{"formula": "MgO", "xc": "DFT (r2SCAN)", "volume [Å^3/atom]": 9, "measured": "volume 9.31 Å³/atom (296 K, diffraction)"}
{"formula": "rhombohedral AgIrLa2Sb2", "sg": "R3m", "case": "Mg atom occupying an Ag lattice site, 1 in 4", "xc": "DFT (PBE)", "unit-cell parameter a [Å]": 4.726, "c-axis lattice parameter [Å]": 26.33, "doped-site bond distance d_avg, averaged over the 8 nearest neighbours [Å]": 3.114, "relative variation of the volume per atom [%]": 1.173}
{"formula": "monoclinic Al2As3Ga2P", "sg": "Pm", "xc": "SCAN", "remark": "doubtful: it includes the strain energy of another functional's geometry", "ΔH_mix relative to GaAlAs2 (Pmn21) and GaAlP2 (Pmn21) [meV atom⁻¹]": -0.138}
{"formula": "HfZr3O8", "sg": "P-42m", "case": "neutral Cu interstitial, 24-atom cell", "xc": "DFT (PBE)", "theoretical maximum gap around the Fermi energy [eV]": 2.920, "theoretical E_gap (HOMO-LUMO) [eV]": 0.000}
{"formula": "tetragonal ordered Hf0.75Zr0.25O2", "sg": "I-42m", "case": "Si atom occupying a Hf lattice site (site 2 of 2), 8.33% Si", "xc": "DFT (PBEsol)", "unit-cell parameter a [Å]": 5.025, "c-axis lattice parameter [Å]": 10.24, "doped-site bond distance d_avg, averaged over the 4 nearest neighbours [Å]": 1.695, "relative variation of the volume per atom [%]": -0.879}
{"formula": "(110) cubic HfSiV2 surface", "sg": "Fm-3m", "case": "6.5 Å film", "xc": "DFT (PBE)", "remark": "doubtful", "electron work function [eV]": 3.8}
{"formula": "trigonal Pd2Si", "sg": "P31m", "case": "neutral Si vacancy (site 2 of 2), 27-atom cell", "xc": "DFT (PBE)", "mean outward relaxation of the nearest neighbours around the defect [Å]": -0.036, "largest displacement of a host atom [Å]": 0.192}
{"formula": "(10-10) hexagonal CrPTi surface", "sg": "P-62m", "case": "5.5 Å film", "xc": "DFT-LDA", "remark": "doubtful", "electron work function [eV]": 3.9}
{"formula": "(110) SeZn surface", "case": "10.1 Å film", "xc": "hybrid DFT (HSE06)", "ionization energy [eV]": 6.3, "measured": "ionisation energy 6.82 eV ((110) face, photothreshold)"}
{"formula": "monoclinic Hg4S3SeTe4Zn4", "sg": "Pm", "xc": "PET-MAD-S 1.6 (machine-learned potential)", "formation energy per atom [eV per atom]": -0.4}
{"formula": "tetragonal AuLaSb2", "sg": "P4/nmm", "case": "Y atom occupying a La lattice site, 25% Y", "xc": "DFT-LDA", "unit-cell parameter a [Å]": 4.373, "c-axis lattice parameter [Å]": 10.17, "doped-site bond distance d_avg, averaged over the 12 nearest neighbours [Å]": 3.253, "relative variation of the volume per atom [%]": -1.982}
{"formula": "CrVP2", "sg": "Imm2", "case": "(010) surface, 6.3 Å film", "xc": "WC", "electron work function [eV]": 4.8}
{"formula": "(001) tetragonal gamma-AlLiO2 surface", "case": "9.4 Å film", "xc": "WC", "E_vac − E_CBM [eV]": 2.5}
{"formula": "ClIn", "case": "(001) film, about 9 Å thick, with Ag for the outermost In", "xc": "DFT (PBE)", "E_vac − E_CBM [eV]": 3.9}
{"formula": "(11-20) rhombohedral ordered Zr0.5Ti0.5N surface", "sg": "R-3m", "case": "9.4 Å film", "xc": "DFT (PBE)", "specific surface energy [J/m²]": 2.5}
{"formula": "monoclinic ordered Hf0.5Zr0.5S2", "sg": "C2/m", "case": "sheet, 1 layer", "xc": "HSE06@PBE", "E_vac − E_CBM [eV]": 4.7}
{"formula": "monoclinic Ag3KSe2", "sg": "C2/m", "case": "neutral Ag vacancy (next to 7 Ag and 3 Se), 36-atom cell, from the pure elements", "xc": "DFT (PBE)", "formation enthalpy [eV]": 0.5}
{"formula": "rhombohedral Al4C6Hf3", "sg": "R-3m", "case": "Sn atom occupying an Al lattice site (site 1 of 2), 6.25% Sn", "xc": "DFT (PBEsol)", "electronic density of states near the Fermi level (within about 0.4 eV) [states/eV per atom]": 0.121}
{"formula": "(10-10) trigonal ordered Sn0.5Ge0.5 surface", "sg": "P-3m1", "case": "11.1 Å film, hydrogen-capped", "xc": "rev-vdW-DF2", "remark": "doubtful: it includes the strain energy of another functional's geometry", "γ (relative to bulk and molecular H2) [J/m²]": 0.353}
{"formula": "trigonal Cs2F6Sn", "sg": "P-3m1", "xc": "DFT (PBEsol)", "unit-cell parameter a [Å]": 6.282, "c-axis lattice parameter [Å]": 5.006, "calculated density [g/cm³]": 4.838, "avg. NN distance rNN [Å]": 2.235, "shortest interatomic distance [Å]": 1.985}
{"formula": "C11b CuHf2", "xc": "DFT (PBEsol)", "electronic density of states near the Fermi level (within about 0.2 eV) [states/eV per atom]": 0.498, "mean Fermi velocity ⟨vF⟩ [10⁵ m/s]": 4.059}
{"formula": "rhombohedral Al4C3", "case": "neutral interstitial C, 28-atom cell", "xc": "DFT (r2SCAN)", "theoretical E_gap (HOMO-LUMO) [eV]": 0.000}
{"formula": "triclinic Bi3SbTe6", "sg": "P1", "xc": "HSE06@PBE", "theoretical maximum gap around the Fermi energy [eV]": 0.738, "theoretical E_gap (HOMO-LUMO) [eV]": 0.738}
{"formula": "cubic C3GeSi4", "sg": "P-43m", "case": "neutral interstitial Si, 64-atom cell", "xc": "DFT (PBE)", "electronic density of states near the Fermi level (within about 0.4 eV) [states/eV per atom]": 0.083}
{"formula": "MnSe2", "case": "(001) film, about 9 Å thick", "xc": "DFT (PBEsol)", "remark": "not the ground state", "magnetic moment per atom [μ_B/atom]": 0.7}
{"formula": "ClCs", "case": "(110) film, about 14 Å thick, with I for the outermost Cl", "xc": "r2SCAN+D4", "ionization energy [eV]": 5.3}
{"formula": "hexagonal LaCl3", "sg": "P63/m", "case": "neutral La vacancy, 24-atom cell", "xc": "DFT (r2SCAN)", "mean outward relaxation of the nearest neighbours around the defect [Å]": 0.079, "largest displacement of a host atom [Å]": 0.210}
{"formula": "GeSiO4", "sg": "P21/c", "xc": "DFT (r2SCAN)", "theoretical E_gap [eV]": 4.0}
{"formula": "rhombohedral GeMg2O6Sn", "sg": "R3", "case": "neutral Mg vacancy (site 1 of 2), 40-atom cell", "xc": "DFT (r2SCAN)", "total magnetization of the cell [Bohr magnetons]": 2, "largest local magnetic moment (spin contribution) [Bohr magnetons]": 0.319}
{"formula": "tetragonal H8HfV4Zr", "sg": "I-4", "xc": "DFT (r2SCAN)", "remark": "doubtful: it includes the strain energy of another functional's geometry", "formation energy per atom [eV per atom]": -0.4}
{"formula": "BiMoN3", "sg": "P4mm", "xc": "rev-vdW-DF2", "volume [Å^3/atom]": 14}
{"formula": "(001) monoclinic Ag2CO3 surface", "case": "14.8 Å film", "xc": "DFT (PBEsol)", "specific surface energy [J/m²]": 0.4}